Computed values

1. tetragonal Si<sub>3</sub>O<sub>4</sub>N<sub>2</sub>H<sub>2</sub> in I-42m: r2SCAN E<sub>f</sub> -2.00 eV atom⁻¹
2. rhombohedral Li<sub>6</sub>ZnV<sub>3</sub>O<sub>3</sub>H<sub>6</sub>F<sub>23</sub> in R3: HSE06 E<sub>f</sub> -2.52 eV atom⁻¹
3. tetragonal Ti<sub>2</sub>TaO<sub>6</sub> in P-42<sub>1</sub>m: r²SCAN+U theoretical smallest direct band-gap energy E<sub>g</sub>,dir 0.75 eV
4. tetragonal NaBO<sub>2</sub> (sodium metaborate) in I-42d: r²SCANh net magnetic moment μ 0.00 Bohr magnetons per atom
5. trigonal GeSi<sub>2</sub>O<sub>6</sub> in P3<sub>2</sub>12: r2SCAN net magnetic moment μ 0.00 Bohr magnetons per atom
6. trigonal La<sub>5</sub>Sb<sub>4</sub>P in P-3m1: r²SCAN+rVV10 E<sub>f</sub> -1.56 eV atom⁻¹
7. triclinic Sc<sub>4</sub>B<sub>3</sub>Bi in P-1: r2SCAN atomic volume 16.6 Å³/atom
8. chalcopyrite lithium indium telluride, light: 520, lifetime: 1, gap: G0W0, bands: semilocal: a photovoltaic cell's simulation (drift-diffusion, with G0W0's gap and AMSET on r²SCAN's bands) laser power converter efficiency at a wavelength of 520 nm 0.00 %
9. orthorhombic LiMgVO<sub>4</sub> in Cmcm: r2SCAN atomic volume 10.7 Å³/atom [experimental value: volume = 10.80 Å³/atom (293 K, diffraction)]
10. cubic V<sub>3</sub>Ni<sub>2</sub>Si in Fd-3m: r2SCAN atomic volume 12.4 Å³/atom
11. monoclinic Tl<sub>4</sub>SnS<sub>3</sub> in P2<sub>1</sub>/c: G0W0 with spin-orbit coupling theoretical energy gap 1.52 eV
12. Mn4Fe5 in I4/mmm: r2SCAN maximum local magnetic moment 3.73 Bohr magnetons